Task: estimate the HSE06 result for MgGa₂SnN₄ (Amm2).
Answer: cell volume per atom 12.6 A^3/atom

Q: What does SevenNet-0 (machine-learned potential) give for SrIrCo (Imma)?
A: The cell volume per atom is 18.3 A^3/atom.

Task: estimate the MACE-MPA-0+D3(BJ) (machine-learned potential) result for HgZnSeTe (P1) (P1 site ordering, fraction of unlike pairs = 58%).
Answer: cell volume per atom 28.7 A^3/atom

Task: estimate the GFN1-xTB (tight binding) result for NbWSe4 (Pm).
Answer: cell volume per atom 17.9 A^3/atom

Task: estimate the PBEsol result for Co₄Ga₃Ge (P4/mmm).
Answer: cell volume per atom 11.6 A^3/atom

Task: estimate the PBEsol result for Si3Ge5 (P-43m).
Answer: cell volume per atom 21.8 A^3/atom

Q: What does CHGNet 0.3.0 (machine-learned potential) give for VMoF6 (I4/mmm)?
A: The cell volume per atom is 16.8 A^3/atom.

Q: What does HISS+SOC give for NaNbTe2 (P-6m2)?
A: The cell volume per atom is 25.1 A^3/atom.

Q: What does PET-OMat-S (machine-learned potential) give for PtCuAl₃ (Imm2)?
A: The cell volume per atom is 14.6 A^3/atom.

Task: estimate the optB86b-vdW result for CuCoSn₄ (I422).
Answer: cell volume per atom 19.4 A^3/atom

Q: What does PBEsol give for chalcopyrite zinc silicon arsenide (uniaxial strain ∥ [001]: +1.2%)?
A: The cell volume per atom is 21.5 A^3/atom.

Q: What does SevenNet-l3i5 (machine-learned potential) give for IrPd₂NiSi₄ (Pm)?
A: The cell volume per atom is 14.3 A^3/atom.

Task: estimate the LDA result for K3Na2AuO2Te (P-4m2) (-1% biaxial strain in the (001) plane).
Answer: cell volume per atom 24.5 A^3/atom

Task: estimate the PBEsol result for calcium hydride (Fm3̄m) (+1% biaxial strain parallel to (001)).
Answer: cell volume per atom 13.1 A^3/atom
Measurements on unstrained CaH2 (Pnma) find a volume of 12.25 Å³/atom (150 K, diffraction).

Task: estimate the PBEsol result for Co₂Ir₆Ni (Fmmm).
Answer: cell volume per atom 12.9 A^3/atom

Task: estimate the r2SCAN result for CuAlW2O8 (P-3m1).
Answer: cell volume per atom 12.9 A^3/atom

Task: estimate the PET-MAD-S 1.6 (machine-learned potential) result for InGaAs₂ (P3m1) (+0.8% biaxial strain parallel to (101̄0)).
Answer: cell volume per atom 25.9 A^3/atom

Q: What does rSCAN give for SnGe₃Te₄ (Pmmm)?
A: The cell volume per atom is 28.2 A^3/atom.

Q: What does HSE06+D3(BJ) give for C2H3AuClN (P21/m) (at 1.5 GPa)?
A: The cell volume per atom is 12.7 A^3/atom.

Q: What does HISS give for Ca2Ir4InGe3 (P-4m2) (-3.6% uniaxial strain along [001])?
A: The cell volume per atom is 18.3 A^3/atom.

Task: estimate the rev-vdW-DF2 result for TiSnPtS₆ (P3̄1c).
Answer: cell volume per atom 21.0 A^3/atom

Q: What does rVV10 give for Nb2S2SeTe (Pm)?
A: The cell volume per atom is 22.9 A^3/atom.

Task: estimate the MACE-MPA-0 (machine-learned potential) result for Mg2TiO4 (Imma) (at 8 GPa).
Answer: cell volume per atom 10.5 A^3/atom

Task: estimate the PBEsol result for IrSbTe (P21/c).
Answer: cell volume per atom 22.8 A^3/atom

Q: What does r2SCAN+rVV10 give for Pb₃Te₄ (R3̄m)?
A: The cell volume per atom is 34.1 A^3/atom.

Q: What does r2SCAN give for cobalt(II) telluride (I4/m)?
A: The cell volume per atom is 19.2 A^3/atom.

Q: What does r2SCAN give for Mn4ZnGaN2 (P-6m2)?
A: The cell volume per atom is 11.3 A^3/atom.

Q: What does HSE06 give for GdZnSi (P6̄m2)?
A: The cell volume per atom is 20.3 A^3/atom.

Q: What does PBEsol give for Na₂H₄InO₄F (P4/nmm)?
A: The cell volume per atom is 12.5 A^3/atom.

Q: What does PBEsol give for SmNi₃B₂ (P6/mmm)?
A: The cell volume per atom is 11.0 A^3/atom.

Task: estimate the HSE06 result for Ta₇Ni (Im3̄m) (+0.75% biaxial strain parallel to (110)).
Answer: cell volume per atom 17.2 A^3/atom

Task: estimate the r2SCAN result for Pd₂Ge (P4/nmm) (-2.4% biaxial strain parallel to (001)).
Answer: cell volume per atom 15.1 A^3/atom